* CdFe₂Mn₂Ta (#5): hybrid DFT (HSE06) net spin moment 1.64 μB per atom
* CoIr₂Sc₃(101̄0) surface (#164), 3.9 Å thick layer: HISS (remark: doubtful) work function φ 2.45 eV
* Sn₅Si₃C₄Ge₄ (#8): PET-MAD-S 1.6 (machine-learned potential) modulus of rigidity (Hill average) 53.20 GPa, isotropic Young's modulus in the Voigt–Reuss–Hill (VRH) scheme 134.1 GPa, maximum zone-centre phonon frequency ω_max of the modelled cell 732.8 cm^-1, ΔH_mix relative to Si₂CGe (Pmc21) and Sn₂CGe (Pmc21) -17.94 meV atom⁻¹, Poisson's ratio from the Hill-averaged bulk and shear moduli 0.261, Vickers hardness (empirical model) 8.034 GPa
* wurtzite CdTe (P63mc), Zn substituting for Cd, 1 in 18: RS-DDH computed largest Eg near the Fermi energy 1.625 eV, computed energy gap between occupied and unoccupied states 1.625 eV; vs measured: CdTe (P63mc): band gap = 1.47 eV (film, UV-Vis absorption)
* Bi₂In₂Ca (#194), Mg incorporated on the Ca sublattice, site fraction 1/6: DFT-PBEsol a-axis length 4.577 Å, c lattice constant 18.35 Å, mean distance between the dopant and its 6 nearest neighbours 3.129 Å, change in cell volume per atom -0.789 %
* Al₃ZnRu₂ (#123), Ag incorporated on the Zn sublattice, site fraction 1/4: AM05 (remark: doubtful) N(E) within ~0.4 eV of EF 0.335 states/eV per atom
* RuNi₃Co₂ (#123): PBEsol+DMFT computed bandgap energy 0.00 eV
* VCsCl₆ (#216): DFT (LDA) (remark: doubtful) electron effective mass 5.36 m_e
* Au₆Ba₂Ge₃(101̄0) surface (#189), 6.8 Å thick layer: DFT (r2SCAN) computed bandgap energy 0.00 eV
* Cu₈Ir(100) surface (#139), 7.6 Å thick layer: vdW-DF2 work function φ 4.58 eV
* RhTiAs(110) surface (#216), 10.3 Å thick layer: SCAN+rVV10 (remark: doubtful: it includes the strain energy of another functional's geometry) E_surf 2.11 J/m²
* PuB₁₂(001) surface (#225), 11.1 Å thick layer: DFT-PBEsol E_surf 4.06 J/m²
* Mn₃CrV₄ (#123): DFT (r2SCAN) (remark: doubtful: the average over energy may be far from the value at the Fermi level itself, and can even change the other way) N(E) within ~0.4 eV of EF 0.524 states/eV per atom
* Ir₃V(0001) surface (#194), 8.6 Å thick layer: HSE12s computed bandgap energy 0.00 eV
* MnLiO₄ (#63), Na incorporated on the Li sublattice, site fraction 1/8: B1WC computed largest Eg near the Fermi energy 2.693 eV, computed energy gap between occupied and unoccupied states 2.693 eV
* Ag₃Au₂Mg₂(100) surface (#12), 8.8 Å thick layer: DFT (LDA) work function φ 3.43 eV
* K3LiIrO4 (C2/c), neutral K vacancy (9-fold site), 36-atom cell: DFT (r2SCAN) total spin magnetic moment of the cell 11 μB, largest atomic spin magnetic moment 1.227 μB
* GaAuSe₂(101) surface (#121), 10.3 Å thick layer: r2SCAN+D3(BJ)-ATM+SOC (remark: doubtful: it includes the strain energy of another functional's geometry) E_surf 0.36 J/m²
* CrAg₂O₂ (#164): DFT (r2SCAN) N(E) within ~0.2 eV of EF 0.353 states/eV per atom, degree of spin polarisation around EF 84.77 %, largest atomic spin magnetic moment 2.444 μB
* Cu₂PS₄(101) surface (#121), 13.8 Å thick layer: DFT (r2SCAN) work function φ 5.88 eV
* Ni₃PdCo(112̄0) surface (#160), 7.6 Å thick layer: MACE-MPA-0 (machine-learned potential) E_surf 2.08 J/m²
* Zr5BN4 (I4/m): DFT (r2SCAN) a-axis length 7.359 Å, c lattice constant 4.631 Å
* Al₄NiRh₃ (#123): hybrid DFT (HSE06) computed bandgap energy 0.00 eV
* AuBe5-type Ni₅U: rVV10 enthalpy of formation -0.31 eV per atom; vs measured: formation enthalpy = -237.2 kJ/mol, or -0.4098 eV/atom (295 K, solution calorimetry in liquid aluminium)
* Pb5SnSe5S (Pm): DFT (LDA) (remark: doubtful: it includes the strain energy of another functional's geometry) ΔH_mix relative to Pb₅SnS₆ (P2/m) and Pb₅SnSe₆ (P2/m) 7.165 meV atom⁻¹
* Mg2C3 (Pnnm), Ni substituting for Mg, 12.5% Ni: DFT (r2SCAN) total spin magnetic moment of the cell 2 μB, largest atomic spin magnetic moment 1.345 μB
* AlAg₂Te₃ (#9): HISS computed bandgap energy 0.00 eV
* Cd₆Ba₅ (#187): hybrid DFT (HSE06) (remark: doubtful: it includes the strain energy of another functional's geometry) enthalpy of formation -0.27 eV per atom
* Pd₃NbMg₂(110) surface (#123), 4.1 Å thick layer: r2SCAN+D3(BJ)-ATM work function φ 4.09 eV
* LiK₂Sb (#63), neutral Li interstitial, vs. pure elements, 32 atoms/cell: MACE-MPA-0 (machine-learned potential) E_f 0.17 eV
* alpha-FeSi₂(110) surface, 11.4 Å thick layer: DFT (LDA) work function φ 5.10 eV; vs measured: FeSi2 (Cmce): work function = 4.7 eV (film, ultraviolet photoelectron spectroscopy)
* KIBr₂ (#166), Te incorporated on the Br sublattice, site fraction 1/14: DFT (r2SCAN) ΔE_sub 1.58 eV